Calculated properties

Ga2BSb3 [P3m1, trigonal] / PBE+D3(BJ) / formation energy: 0.20 eV per atom
Sn4S2TeSe [Pm] / DFT-PBEsol / volume: 26.5 Å³ per atom
rock-salt TiC [Fm-3m] / revPBE / elastic constant C44: 164.1 GPa / Poisson's ratio (Hill average): 0.212 / longitudinal speed of sound in a polycrystal: 9.929 km/s / transverse speed of sound in a polycrystal: 6.001 km/s / elastic Debye temperature: 906.9 K [expt.: C44 = 175 GPa (cubic, single crystal, 298 K), Poisson's ratio = 0.19 (bulk value), longitudinal speed of sound = 10.12 km/s (ceramic, ultrasonic pulse-echo), transverse speed of sound = 6.1 km/s (ceramic, 96% dense, pulse-echo ultrasonic), Debye temperature = 923 K]
KBr, sheet / DFT-PBE / mean distance to the nearest neighbour: 3.291 Å / height between the outermost atoms: 3.432 Å / lattice constant a: 4.651 Å / mean distance from the K site to its 5 nearest neighbours: 3.298 Å
Mg2SiO4 [Fd-3m], -0.8% uniaxial strain along [110] / DFT (LDA) / volume: 9.2 Å³ per atom [expt.: unstrained Mg2SiO4 (Fd-3m): volume = 9.36 Å³/atom (diffraction)]
ZnY2Se4 [Fd-3m, cubic] / WC / calculated smallest direct gap: 0.238 eV
TaVSe5 [I4mm] / PET-OMat-S (machine-learned potential) / lowest optical phonon at the zone centre (negative if imaginary): -75.27 cm⁻¹
Bi2S3, sheet, +1% biaxial strain in its plane / DFT-HSE06 / calculated smallest direct gap: 2.203 eV
Pb2ZrTiO6 [P4mm], -1.2% biaxial strain in the (001) plane / DFT-PBEsol / calculated band gap: 1.70 eV
Nb2ZrTi2N5 [Cm, monoclinic], using the Hf2ZrTi2N5 cell parameters / DFT-PBE / density of states within about 0.2 eV of the Fermi level: 0.424 states/eV per atom
SnGeO2, sheet / DFT-PBE / electron affinity: 2.49 eV
CdHgSeTe [Pmm2, orthorhombic] / DFT-PBEsol / formation energy: -0.32 eV per atom
NiCuSnBi [Pmm2, orthorhombic] / DFT-PBE / formation energy: -0.04 eV per atom
Mn3Pt [P-4m2] / DFT-PBEsol / net magnetic moment: 0.00 μB per atom
Cu2GaScO4 [P-3m1] / PBE+U / calculated smallest direct gap: 2.391 eV
AuAlH4 [Cmmm, orthorhombic], using the AuGaH4 cell parameters / r²SCAN+rVV10 (remark: doubtful: so small a gap may close between the k-points) / calculated band gap: 0.04 eV
CaSrRu2O6 [Imm2, orthorhombic] / SevenNet-l3i5 (machine-learned potential) / lowest optical phonon at the zone centre (negative if imaginary): 31.02 cm⁻¹
Hf2TiIrSi4 [Pm, monoclinic], -1.5% strain applied along the [010] axis / PET-OMAD-S (machine-learned potential) / volume: 15.4 Å³ per atom
Al7P3As4 [C2, monoclinic], biaxially strained by -1% in the (001) plane / SevenNet-l3i5 (machine-learned potential) / energy relative to the unstrained cell: 1.701 meV/atom / mean in-plane stress, positive in tension: -1.237 GPa
InAlO3 [C2/m, monoclinic] / DFT-PBE / calculated band gap: 2.60 eV
anatase TiO2, -1.5% strain applied along the [001] axis / PET-OMat-S (machine-learned potential) / lowest optical phonon at the zone centre (negative if imaginary): 94.06 cm⁻¹
GaGe2SbTe5 [P3m1, trigonal] / DFT-r2SCAN / density of states within about 0.2 eV of the Fermi level: 0.248 states/eV per atom
Cs3Gd2Cl6Br3 [R-3c, rhombohedral] / PBE+U / net magnetic moment: 1.00 μB per atom
Bi2SbAsSe3Te3, sheet, +1% biaxial strain in its plane / DFT-PBE (remark: doubtful) / electron affinity: 4.84 eV